{"compound": "CdCaBaAs2", "space_group": "Cmc21", "method": "DFT (PBEsol)", "bulk modulus B0 [GPa]": 46}
{"compound": "ordered MgSe0.25Te0.75", "space_group": "I-42m", "method": "DFT (PBEsol)", "remark": "without LO-TO splitting", "ω_max(Γ) [cm⁻¹]": 290}
{"compound": "ilmenite-type zinc metatitanate", "method": "PET-MAD-S 1.6 (machine-learned potential)", "average κL at 300 K [W/(m K)]": 5.580, "lattice thermal conductivity perpendicular to the c axis at 300 K [W/(m K)]": 5.681, "c-axis lattice thermal conductivity at 300 K [W/(m K)]": 5.379, "average lattice thermal conductivity of the isotopically pure crystal at 300 K [W/(m K)]": 5.631}
{"compound": "CsCl2", "space_group": "I4/mmm", "system": "-1% [100] uniaxial strain", "method": "r2SCAN meta-GGA", "average volume per atom [Å^3/atom]": 39.3}
{"compound": "L21 Ni2MgSb", "method": "DFT (PBEsol)", "DOS within ~0.2 eV of EF [states/eV per atom]": 0.416, "mean carrier speed at the Fermi energy [10⁵ m/s]": 6.329}
{"compound": "ordered ZnGe0.5Si0.5N2", "space_group": "I-4", "method": "DFT-LDA", "remark": "without LO-TO splitting", "ω_max(Γ) [cm⁻¹]": 834}
{"compound": "Hf2N2Se", "space_group": "P-3m1", "method": "DFT (PBEsol)", "average volume per atom [Å^3/atom]": 14.7}
{"compound": "MgBaB2O5", "space_group": "C2", "system": "under biaxial strain of +1% in the (100) plane", "method": "r2SCAN+D3(BJ)", "elastic strain energy [meV/atom]": 0.913, "avg. in-plane stress (+ = tension) [GPa]": 1.123}
{"compound": "Au4HfSi", "space_group": "Cmmm", "system": "in the HfAu4Ga lattice", "method": "HSE06 hybrid DFT", "DOS within ~0.2 eV of EF [states/eV per atom]": 0.164}
{"compound": "Ni2LiSi", "space_group": "Fm-3m", "method": "AM05", "DOS within ~0.2 eV of EF [states/eV per atom]": 0.567, "mean carrier speed at the Fermi energy [10⁵ m/s]": 5.207}
{"compound": "Ba4Zn", "space_group": "I4/mmm", "method": "HSE06 hybrid DFT", "calculated Eg [eV]": 0.00}
{"compound": "MoPt2", "space_group": "Immm", "system": "-0.8% biaxial strain in the (100) plane", "observed": "unstrained MoPt2 (Immm): volume 15.06 Å³/atom (diffraction)", "method": "HSE06 hybrid DFT", "average volume per atom [Å^3/atom]": 14.8}